{"formula": "CdGeI4", "sg": "C2/m", "xc": "rev-vdW-DF2", "theoretical bandgap energy [eV]": 1.85}
{"formula": "trigonal Cd₆S₄SeTe", "sg": "P3m1", "xc": "PET-OMat-S (machine-learned potential)", "formation energy per atom [eV per atom]": -0.59}
{"formula": "trigonal Ga-Al-Bi compound GaAl₂Bi₃", "sg": "P3m1", "case": "with the lattice vectors of GaAl₂Sb₃", "xc": "MGGAC", "theoretical lowest direct bandgap [eV]": 0.818}
{"formula": "In2AsSb", "sg": "R3m", "xc": "r2SCAN", "crystallographic density Dx [g/cm^3]": 5.561, "average nearest-neighbor distance [angstrom]": 2.709, "cell length a [angstrom]": 4.481, "c [angstrom]": 43.93, "average distance from the In site to its 4 nearest neighbors [angstrom]": 2.746}
{"formula": "rhombohedral HgGaSbSe", "sg": "R3m", "xc": "PBEsol", "incompressibility [GPa]": 51}
{"formula": "hexagonal Pd-Co compound PdCo₃", "sg": "P6₃/mmc", "case": "spin-parallel state", "xc": "HSE06", "maximum local spin moment [μ_B]": 2.193}
{"formula": "tetragonal Ta-Cu-Al compound TaCu₂Al₅", "sg": "I4/mmm", "case": "pressurized to 6 GPa", "xc": "HSE06", "elastic constant C33 [GPa]": 169.2, "elastic constant C44 [GPa]": 110.7, "polycrystalline Poisson's ratio ν (Hill average)": 0.276, "longitudinal sound velocity vl (polycrystalline) [km s⁻¹]": 6.218, "transverse sound velocity vt of the polycrystalline aggregate [km s⁻¹]": 3.460, "Debye temperature from elastic constants [K]": 476.2}
{"formula": "monoclinic Ag₂ZnSiSSe₃", "sg": "Cm", "case": "+2.4% (001) biaxial strain", "xc": "HSE06", "theoretical bandgap energy [eV]": 1.83}
{"formula": "cubic LiBa₄Bi₃O₁₂ (lithium barium bismuth oxide)", "sg": "Im3̄m", "case": "[111] axis strained uniaxially by +2%", "xc": "HSE06", "volume [Å³/atom]": 15.4}
{"formula": "CO₂-III", "case": "[100] axis strained uniaxially by -2.4%", "xc": "PBEsol+D3", "theoretical bandgap energy [eV]": 6.53}
{"formula": "orthorhombic AuNCO", "sg": "Cmcm", "case": "pressurized to 8 GPa", "xc": "HSE06+D3", "remark": "doubtful", "hole conductivity effective mass (directional harmonic mean) [mₑ]": 0.480}
{"formula": "cubic AgBC₄N₄", "sg": "P4̄3m", "xc": "r2SCAN", "polycrystalline Poisson's ratio ν (Hill average)": 0.465, "longitudinal sound velocity vl (polycrystalline) [km s⁻¹]": 4.518, "transverse sound velocity vt of the polycrystalline aggregate [km s⁻¹]": 1.151, "Debye temperature from elastic constants [K]": 146.9}
{"formula": "hexagonal RbInAsH", "sg": "P6₃mc", "xc": "HSE06", "theoretical lowest direct bandgap [eV]": 1.505, "polycrystalline shear modulus in the Voigt-Reuss-Hill approximation [GPa]": 19.09, "modulus of elasticity (Hill average) [GPa]": 47.00, "elastic constant C11 [GPa]": 67.15, "elastic constant C12 [GPa]": 24.46, "elastic constant C13 [GPa]": 14.36}
{"formula": "InTe-II", "xc": "LDA", "D(E) averaged from about 0.2 eV below to about 0.2 eV above EF [states/eV per atom]": 0.433, "average Fermi velocity [10⁵ m/s]": 10.70}
{"formula": "orthorhombic Ba₃Ge₄ (barium germanide)", "sg": "Cmmm", "case": "-1% (001) biaxial strain", "xc": "r2SCAN", "volume [Å³/atom]": 31.2, "observed": "unstrained Ba3Ge4 (Cmmm): volume = 31.12 Å³/atom (diffraction)"}
{"formula": "orthorhombic Au-Sn compound AuSn", "sg": "Immm", "xc": "vdW-DF2", "remark": "doubtful: it includes the strain energy of another functional's geometry", "formation energy per atom [eV per atom]": 0.01, "observed": "AuSn (P63/mmc): formation enthalpy = -30.8 kJ/mol (solution calorimetry)"}